First-principles data

The (10-10) surface of Re3Co (P63/mmc) (9.2 Å film) was studied in PET-OMat-S (machine-learned potential), where its surface energy equals 3.2 J/m^2.
a (100)-oriented RuAl2 surface (I4/mmm, no. 139) (4.7 Å film) was studied in DFT-PBEsol (remark: doubtful: it includes the strain energy of another functional's geometry), where its surface energy equals 2.7 J/m^2.
Within DFT-PBEsol, SrAg2Ga (R-3m, no. 166) (remark: doubtful) is found to have a mean density of states in a window of roughly ±0.4 eV centred on EF of 0.461 states/eV per atom.
Within PBE+D3, the (001) surface of Na5Cl3Br2 (C2/m) (12.8 Å film) is found to have a calculated band gap of 4.5 eV.
Within DFT-PBEsol, a (100)-oriented K2S3 surface (Cmc21, no. 36) (14.3 Å film) is found to have an electron affinity χ of 3.4 eV.
Within PET-MAD-S 1.6 (machine-learned potential), Au (Im-3m) is found to have a volume of 18 Å3/atom. As measured, Au (Fm-3m) has a volume of 16.88 Å³/atom (293 K, diffraction).
KTlBr2 (P-3m1) was studied in DFT-PBEsol, where its volume equals 35 Å3/atom.
Within vdW-DF-cx, C on the N site (next to 6 Nb) in TaNb3N4 (P-6m2, no. 187) (1 in 16) (remark: doubtful) is found to have a mean density of states in a window of roughly ±0.4 eV centred on EF of 0.178 states/eV per atom.
KNaAlGaTe4 (I222, no. 23) was studied in DFT-PBEsol, where its polycrystalline longitudinal sound velocity equals 2.934 km s⁻¹, its isotropic aggregate VS equals 1.674 km s⁻¹ and its θD from elastic constants equals 179.3 K.
a (11-20)-oriented SiSn surface (P3m1, no. 156) (6.4 Å film, hydrogen-capped) was studied in HSE06@PBE, where its calculated band gap equals 2.0 eV.
GeSi3C3Sn (P3m1) was studied in optB88-vdW, where its mean density of states in a window of roughly ±0.2 eV centred on EF equals 0.154 states/eV per atom.
Within DFT-PBEsol, a neutral Si monovacancy in GeSiS2Se2 (C2, no. 5) (30-atom cell, from the pure elements) (remark: doubtful: it includes the strain energy of another functional's geometry) is found to have a ΔEf of 3.5 eV.
Within DFT-PBE, Fe on the Ge site in MgGeN2 (P3m1, no. 156) (under +2% of biaxial strain in the (0001) plane (on the ordered crystal's own axes), 1 in 9) is found to have a calculated largest energy gap near the Fermi level of 0.270 eV and a calculated energy of the lowest unoccupied state relative to the highest occupied state of 0.270 eV. When MgGeN2 (Pna21) is measured, the band gap is 4.28 eV (film, optical transmittance).
Within DFT-PBEsol, a neutral Ge monovacancy in Pt3PdGeSi3 (Pm, no. 6) (32-atom cell) is found to have a mean density of states in a window of roughly ±0.4 eV centred on EF of 0.250 states/eV per atom.
Within SCAN, orthorhombic GeSe is found to have a calculated band gap of 0.8 eV. When it is measured, the band gap is 1.08 eV (powder, optical reflectance).
Within PET-MAD-S 1.6 (machine-learned potential), a (100)-oriented TiNbB2 surface (Pmn21, no. 31) (9.3 Å film) is found to have a surface energy of 3.4 J/m^2.
BiSbS3 (R3m, no. 160) was studied in HSE06+D3(BJ)-ATM, where its calculated band gap equals 0.8 eV.
M'-type YTaO4 was studied in DFT (LDA), where its ΔHf equals -3.7 eV per atom. Measurements on it find a formation enthalpy of -2067 kJ/mol, or -3.571 eV/atom (M' monoclinic, powder, 298 K, oxide melt solution calorimetry with literature oxide enthalpies).
HfSSe (P21/m, no. 11) was studied in PBE+D3(BJ), where its hole effective mass mh* harmonically averaged over directions equals 0.368 m₀.
Within HSE06@PBE, the (100) surface of orthorhombic ZnGeN2 (Pna21) (13.8 Å film) is found to have a calculated direct band gap of 2.248 eV. When bulk ZnGeN2 (Pna21) is measured, the band gap is 3.2 eV.
The (0001) surface of CaMg2Bi2 (P-3m1) (15.2 Å film) was studied in PBEsol+D3(BJ) (remark: doubtful: it includes the strain energy of another functional's geometry), where its surface energy equals 0.8 J/m^2.
Within DFT-r2SCAN, a (100)-oriented Al2NP surface (P-4m2, no. 115) (8.9 Å film) is found to have an electron affinity χ of 4.0 eV.
A neutral Si monovacancy in ZnSiN2 (P3m1, no. 156) (36-atom cell, from the pure elements) was studied in PBE+D3(BJ) (remark: doubtful: it includes the strain energy of another functional's geometry), where its ΔEf equals 5.2 eV.
Within DFT-PBE, LaYRh6B2 (P4/mmm, no. 123) is found to have a bulk modulus K of 174 GPa.